Simulation summary

DFT (PBEsol) run on KYO2 in R-3m, on the lattice of KLaO2 finished: elastic constant C33 = 82.11 GPa, elastic constant C44 = 24.41 GPa, Poisson's ratio (Hill average) = 0.170, longitudinal speed of sound in a polycrystal = 5.016 km/s, transverse speed of sound in a polycrystal = 3.163 km/s, elastic Debye temperature = 394.0 K
DFT (PBEsol) run on LaCd in R-3m finished: elastic constant C33 = 99.30 GPa, elastic constant C44 = 16.25 GPa, Poisson's ratio (Hill average) = 0.336, longitudinal speed of sound in a polycrystal = 3.219 km/s, transverse speed of sound in a polycrystal = 1.600 km/s, elastic Debye temperature = 174.4 K
DFT (PBEsol) run on BaAlGeH in P3m1, +1% biaxial strain in the (0001) plane finished: elastic constant C33 = 59.56 GPa, elastic constant C44 = 42.96 GPa, energy relative to the unstrained cell = 1.653 meV/atom, mean in-plane stress, positive in tension = 1.323 GPa, Poisson's ratio (Hill average) = 0.177, longitudinal speed of sound in a polycrystal = 4.590 km/s
DFT (PBEsol) run on NbTa2C3 in I4/mmm finished: elastic constant C33 = 771.8 GPa, elastic constant C44 = 186.2 GPa, Drude plasma energy (mean over directions) = 6.992 eV, Drude plasma energy (in the basal plane) = 7.981 eV, Drude plasma energy (along c) = 4.392 eV, resistivity times mean free path, ρλ (mean over directions) = 8.830 10⁻¹⁶ Ω m²
DFT (PBEsol) run on GaBAs2 in I-42d finished: elastic constant C33 = 159.7 GPa, elastic constant C44 = 87.33 GPa, Poisson's ratio (Hill average) = 0.210, Vickers hardness (empirical estimate) = 10.77 GPa, longitudinal speed of sound in a polycrystal = 5.983 km/s, transverse speed of sound in a polycrystal = 3.624 km/s
DFT (PBEsol) run on MgC2 in I4/mmm finished: elastic constant C33 = 371.2 GPa, elastic constant C44 = 14.12 GPa, Poisson's ratio (Hill average) = 0.294
DFT (r2SCAN) run on Ta3WC2 in P3m1 finished: elastic constant C33 = 534.7 GPa, elastic constant C44 = 137.9 GPa, Drude plasma energy (mean over directions) = 4.684 eV, Drude plasma energy (in the basal plane) = 4.495 eV, Drude plasma energy (along c) = 5.043 eV, resistivity times mean free path, ρλ (mean over directions) = 15.57 10⁻¹⁶ Ω m²
DFT (PBEsol) run on Ti2TaWN2 in P4mm finished: elastic constant C33 = 283.5 GPa, elastic constant C44 = 99.81 GPa, Poisson's ratio (Hill average) = 0.297, longitudinal speed of sound in a polycrystal = 5.876 km/s, transverse speed of sound in a polycrystal = 3.159 km/s, elastic Debye temperature = 458.3 K
DFT (PBEsol) run on MgGeN2 in P3m1 finished: elastic constant C33 = 281.2 GPa, elastic constant C44 = 55.05 GPa, Poisson's ratio (Hill average) = 0.280, longitudinal speed of sound in a polycrystal = 7.364 km/s, transverse speed of sound in a polycrystal = 4.072 km/s, elastic Debye temperature = 590.4 K
DFT (PBEsol) run on InAl2N3 in I-4m2 finished: elastic constant C33 = 233.6 GPa, elastic constant C44 = 123.0 GPa, Poisson's ratio (Hill average) = 0.287, Vickers hardness (empirical estimate) = 13.28 GPa, longitudinal speed of sound in a polycrystal = 7.779 km/s, transverse speed of sound in a polycrystal = 4.248 km/s
DFT (PBEsol) run on CsBrF6 in R-3 finished: elastic constant C33 = 28.83 GPa, elastic constant C44 = 3.33 GPa, Poisson's ratio (Hill average) = 0.266, longitudinal speed of sound in a polycrystal = 2.251 km/s, transverse speed of sound in a polycrystal = 1.272 km/s, elastic Debye temperature = 160.4 K
DFT (r2SCAN) run on NiAgIr2 in P4/mmm finished: elastic constant C33 = 288.6 GPa, elastic constant C44 = 110.3 GPa, Drude plasma energy (mean over directions) = 6.700 eV, Drude plasma energy (in the basal plane) = 7.164 eV, Drude plasma energy (along c) = 5.658 eV, resistivity times mean free path, ρλ (mean over directions) = 5.412 10⁻¹⁶ Ω m²
DFT (PBEsol) run on ZrMoNb2N4 in P-6m2 finished: elastic constant C33 = 615.6 GPa, elastic constant C44 = 138.5 GPa, Poisson's ratio (Hill average) = 0.278, longitudinal speed of sound in a polycrystal = 8.073 km/s, transverse speed of sound in a polycrystal = 4.477 km/s, elastic Debye temperature = 676.5 K
DFT (PBEsol) run on Cu2Sb in P4/nmm finished: elastic constant C33 = 191.7 GPa, elastic constant C44 = 43.41 GPa, Poisson's ratio (Hill average) = 0.327, longitudinal speed of sound in a polycrystal = 4.380 km/s, transverse speed of sound in a polycrystal = 2.224 km/s, elastic Debye temperature = 295.7 K
DFT (PBEsol) run on Hf2ZrC2N in P3m1 finished: elastic constant C33 = 490.8 GPa, elastic constant C44 = 205.8 GPa, Drude plasma energy (mean over directions) = 5.367 eV, Drude plasma energy (in the basal plane) = 5.762 eV, Drude plasma energy (along c) = 4.473 eV, resistivity times mean free path, ρλ (mean over directions) = 15.31 10⁻¹⁶ Ω m²
DFT (PBEsol) run on CaCN2 in R-3m finished: elastic constant C33 = 212.6 GPa, elastic constant C44 = 6.67 GPa, Poisson's ratio (Hill average) = 0.380
DFT (PBEsol) run on ScAlN2 in P-4m2, +2% biaxial strain in the (001) plane finished: elastic constant C33 = 185.3 GPa, elastic constant C44 = 78.84 GPa, energy relative to the unstrained cell = 4.835 meV/atom, mean in-plane stress, positive in tension = 3.068 GPa, Poisson's ratio (Hill average) = 0.338, longitudinal speed of sound in a polycrystal = 8.459 km/s
DFT (PBEsol) run on wurtzite GaN in P63mc finished: elastic constant C33 = 384.1 GPa, elastic constant C44 = 91.12 GPa, Poisson's ratio (Hill average) = 0.263, Vickers hardness (empirical estimate) = 16.14 GPa, longitudinal speed of sound in a polycrystal = 7.377 km/s, transverse speed of sound in a polycrystal = 4.182 km/s [experimental value: C33 = 398 GPa (wurtzite, single crystal, bulk), C44 = 101 GPa (wurtzite), Poisson's ratio = 0.183 (298 K), microindentation hardness = 10.2 GPa (wurtzite), longitudinal speed of sound = 7.8 km/s (from the single-crystal elastic constants), transverse speed of sound = 4.44 km/s (from the single-crystal elastic constants)]
DFT (PBEsol) run on GaAlSb2 in P-4m2, +2.4% biaxial strain in the (001) plane finished: elastic constant C33 = 68.63 GPa, elastic constant C44 = 38.05 GPa, energy relative to the unstrained cell = 7.671 meV/atom, mean in-plane stress, positive in tension = 1.818 GPa, Poisson's ratio (Hill average) = 0.243, longitudinal speed of sound in a polycrystal = 4.246 km/s
DFT (PBEsol) run on Au2PdIn in P3m1 finished: elastic constant C33 = 227.2 GPa, elastic constant C44 = 43.13 GPa, Drude plasma energy (mean over directions) = 6.308 eV, Drude plasma energy (in the basal plane) = 6.279 eV, Drude plasma energy (along c) = 6.363 eV, resistivity times mean free path, ρλ (mean over directions) = 11.07 10⁻¹⁶ Ω m²
DFT (PBEsol) run on ScGaN2 in R-3m, +2% biaxial strain in the (0001) plane finished: elastic constant C33 = 384.6 GPa, elastic constant C44 = 79.96 GPa, energy relative to the unstrained cell = 12.47 meV/atom, mean in-plane stress, positive in tension = 9.531 GPa, Poisson's ratio (Hill average) = 0.304, longitudinal speed of sound in a polycrystal = 7.390 km/s
DFT (PBEsol) run on B3As2Sb in I-4m2 finished: elastic constant C33 = 244.6 GPa, elastic constant C44 = 126.7 GPa, Poisson's ratio (Hill average) = 0.166, Vickers hardness (empirical estimate) = 16.42 GPa, longitudinal speed of sound in a polycrystal = 6.960 km/s, transverse speed of sound in a polycrystal = 4.405 km/s
DFT (PBEsol) run on Y2ScAlN4 in R-3m finished: elastic constant C33 = 396.7 GPa, elastic constant C44 = 120.2 GPa, Poisson's ratio (Hill average) = 0.250, longitudinal speed of sound in a polycrystal = 8.094 km/s, transverse speed of sound in a polycrystal = 4.674 km/s, elastic Debye temperature = 674.6 K
DFT (PBEsol) run on WSiN2 in P3m1 finished: elastic constant C33 = 544.9 GPa, elastic constant C44 = 154.1 GPa, Poisson's ratio (Hill average) = 0.317, longitudinal speed of sound in a polycrystal = 6.934 km/s, transverse speed of sound in a polycrystal = 3.587 km/s, elastic Debye temperature = 549.1 K